Simulation summary

With r²SCAN+D3(BJ), we obtain for ordered InSe<sub>0.25</sub>S<sub>0.75</sub> (space group Cm, no. 8) (biaxial ε<sub>∥</sub> = +0.5%, (100) plane) a lowest optical phonon at the zone centre (negative if imaginary) of 45.87 cm⁻¹. With PBEsol+D3(BJ), we obtain for CuIn (space group C2/m) a density of states within about 0.2 eV of the Fermi level of 0.227 states/eV per atom and a mean Fermi velocity of 11.51 10⁵ m/s. With PET-MAD-S 1.6 (machine-learned potential), we obtain for anatase TiO2 (space group I41/amd) a volume of 11.3 Å³ per atom. Experiment gives it a volume of 11.36 Å³/atom (diffraction). With PET-OMat-S (machine-learned potential), we obtain for ordered Mg<sub>0.4</sub>Hg<sub>0.2</sub>Zn<sub>0.4</sub>S (space group R3m, no. 160) (using the Mg<sub>2</sub>HgZn<sub>2</sub>Se<sub>5</sub> cell parameters) (remark: without LO-TO splitting) a highest zone-center phonon frequency of 313 cm⁻¹. Calculations on LiBa2NTe (space group P4/mmm) with DFT-PBEsol yield a density of states within about 0.2 eV of the Fermi level of 0.243 states/eV per atom, a shear modulus (Hill average) of 28.16 GPa, a Young's modulus (Hill average) of 69.60 GPa, an elastic constant C11 of 87.91 GPa, an elastic constant C12 of 28.11 GPa and an elastic constant C13 of 25.51 GPa. Calculations on A15 Mo3Ge (space group Pm-3n) with DFT-PBEsol yield a bulk modulus of 258 GPa. Calculations on Ti<sub>5</sub>Ru (space group Cmmm, no. 65) ([100] axis strained uniaxially by +3%) with DFT-PBEsol yield a lowest optical phonon at the zone centre (negative if imaginary) of 105.0 cm⁻¹. Calculations on MgLaNi<sub>2</sub>Ge<sub>2</sub> (space group P-3m1, no. 164) with LAK yield a formation energy of -0.55 eV per atom. With DFT-PBEsol, we obtain for Ba2SrRuO6 (space group I4/m) (remark: not the ground state) an elastic constant C44 of -113.5 GPa and a largest spin moment on one atom of 1.054 μB. With GW (G0W0 from r²SCAN), we obtain for BaHfSb<sub>2</sub>O<sub>8</sub> (space group C2/m, no. 12) a calculated smallest direct gap of 5.093 eV. Calculations on BaBiBO4 (space group C2/m) with DFT-r2SCAN (remark: without LO-TO splitting) yield a highest zone-center phonon frequency of 1286 cm⁻¹. With DFT-r2SCAN, we obtain for ordered LiCd<sub>0.5</sub>Zn<sub>0.5</sub>Sb (space group R3m, no. 160) a volume of 23.1 Å³ per atom. Calculations on Hf<sub>2</sub>AlC MAX phase (space group P6<sub>3</sub>/mmc, no. 194) with r²SCAN+SOC yield a calculated band gap of 0.00 eV. With HSE12s, we obtain for Gd<sub>3</sub>ZrO (space group P-4m2, no. 115) a density of states within about 0.4 eV of the Fermi level of 0.644 states/eV per atom and a largest spin moment on one atom of 7.165 μB. With DFT-r2SCAN, we obtain for Ba<sub>2</sub>CaSrTaNbO<sub>9</sub> (space group P3m1, no. 156) a formation energy of -3.16 eV per atom. With EAM (force field), we obtain for TaNi2Al (space group Fm-3m) (+0.5% biaxial strain in the (001) plane) (remark: without LO-TO splitting) a highest zone-center phonon frequency of 277 cm⁻¹. Calculations on scheelite-type SrMoO<sub>4</sub> (space group I4<sub>1</sub>/a, no. 88) (biaxial ε<sub>∥</sub> = +4.5%, (100) plane) with DFT-PBEsol (remark: without LO-TO splitting) yield a highest zone-center phonon frequency of 882 cm⁻¹. In the lab, unstrained SrMoO4 (I41/a) shows a highest zone-centre phonon of 886 cm⁻¹ (powder, FT-Raman). Calculations on KGaSnS<sub>4</sub> (space group I-4, no. 82) (biaxial ε<sub>∥</sub> = +0.75%, (001) plane) with DFT-PBEsol yield a volume of 28.0 Å³ per atom. With DFT-PBEsol, we obtain for GaAlNSb (space group R3m) (remark: without LO-TO splitting) a highest zone-center phonon frequency of 691 cm⁻¹. With DFT-PBEsol, we obtain for ordered Zn<sub>0.4</sub>Cd<sub>0.6</sub>Se<sub>0.2</sub>S<sub>0.8</sub> (space group Cm, no. 8) a mean electron effective mass of 0.12 electron masses. With PET-OMAD-S+D3(BJ) (machine-learned potential), we obtain for SrBi<sub>2</sub>O<sub>4</sub> (space group C2/m, no. 12) (biaxial ε<sub>∥</sub> = +0.75%, (100) plane) a lowest optical phonon at the zone centre (negative if imaginary) of 43.81 cm⁻¹. With DFT-HSE06, we obtain for KNaSbH (space group P3m1, no. 156) (remark: without LO-TO splitting) a highest zone-center phonon frequency of 1704 cm⁻¹. Calculations on Ca<sub>2</sub>TeCl<sub>2</sub> (space group P-3m1, no. 164) with HSEsol yield a calculated smallest direct gap of 3.929 eV. With GAM, we obtain for PtNi (space group R-3m, no. 166) a density of states within about 0.2 eV of the Fermi level of 1.629 states/eV per atom, a mean Fermi velocity of 2.971 10⁵ m/s, a spin polarisation near the Fermi level of -76.93 % and a largest spin moment on one atom of 0.859 μB. Experimentally, Ni0.5Pt0.5 (alloy, Fm-3m) has an ordered moment of 0.28 μB (for Ni, magnetic diffuse neutron scattering).